Simulation summary

Task: estimate the DFT-HSE06 result for MgBaSe2 in Cmcm.
Answer: computed band gap 2.81 eV

Q: What does r2SCAN+D3(BJ) give for Zn3CdSe4 in P3m1?
A: The computed band gap is 1.43 eV.
In the lab, Zn3CdSe4 (alloy, F-43m) shows a band gap of 2.46 eV (film, 15 K, photoluminescence).

Q: What does DFT-HSE06 give for YRa2AsO6 in Fm-3m?
A: The computed band gap is 5.05 eV.

Q: What does DFT (LDA) give for SbN9 in R-3 (pressurized to 4 GPa)?
A: The computed band gap is 2.33 eV.

Q: What does GW (G0W0 from HSE06) give for Ga3PAsSb in Cm?
A: The computed band gap is 1.53 eV.

Task: estimate the HSEsol+SOC result for Zr3HfC2As2 in P3m1.
Answer: computed band gap 0.00 eV

Task: estimate the LDA (VWN) result for AlMn2Mo in Fm-3m (under biaxial strain of -4.5% in the (001) plane).
Answer: computed band gap 0.00 eV

Task: estimate the DFT-HSE06 result for SnAl4Sb in P4/mmm.
Answer: computed band gap 0.00 eV

Q: What does DFT-HSE06 give for La2C2N4ClF in Pm?
A: The computed band gap is 4.52 eV.

Task: estimate the r2SCAN-L result for AuRhS2 in R-3m.
Answer: computed band gap 0.82 eV

Q: What does DFT-HSE06 give for CuAuSi in F-43m?
A: The computed band gap is 0.00 eV.

Task: estimate the HSE06+D3(BJ) result for Sb2Se2Te in R3m (ε_[0001] = +1%, uniaxial).
Answer: computed band gap 0.49 eV

Task: estimate the M06-HF result for Ba3SSe2 in P-3m1.
Answer: computed band gap 7.46 eV

Task: estimate the MGGAC result for CuCa2O2Br in R-3m (lattice fixed to that of Ca2CuO2Cl).
Answer: computed band gap 3.01 eV

Q: What does DD-PBE0 give for B-V2O5 in C2/c?
A: The computed band gap is 2.35 eV.
Experiment gives V2O5 (orthorhombic, Pmmn) an optical gap of 2.2 eV (single crystal, optical absorption edge).

Task: estimate the HSE06@PBE result for B3N2P in I-4m2 (ε_[100] = +1.5%, uniaxial).
Answer: computed band gap 2.23 eV

Task: estimate the GW (G0W0 from PBE) result for Ca2PbBr6 in C2/m.
Answer: computed band gap 4.97 eV

Q: What does HSEsol give for MnAlGe in Pnma (on the lattice of MnAlSi)?
A: The computed band gap is 1.67 eV.
Measurements on unstrained MnAlGe (P4/nmm) find a band gap of 0 eV (metallic, no gap).

Task: estimate the DFT-r2SCAN result for AlPtRuMo5 in Pmm2.
Answer: computed band gap 0.00 eV

Task: estimate the HISS+SOC result for Y2SiMoO8 in I-4 (-1.2% biaxial strain in the (001) plane).
Answer: computed band gap 4.43 eV

Q: What does MN15 give for As2S3 (arsenic trisulfide) in Pnma?
A: The computed band gap is 3.12 eV.
As measured, As2S3 (amorphous) has an optical gap of 2.4 eV (Tauc gap, bulk glass, approximate).

Task: estimate the MS1 result for Zn2CdMgS4 in R3m (ε_[11-20] = -3.6%, uniaxial).
Answer: computed band gap 2.08 eV

Task: estimate the HISS+SOC result for Ga4S4TeSe in Imm2.
Answer: computed band gap 3.33 eV

Q: What does r2SCAN+D3(BJ) give for RbPBr6 in C2/m (under biaxial strain of -1.5% in the (001) plane)?
A: The computed band gap is 0.83 eV.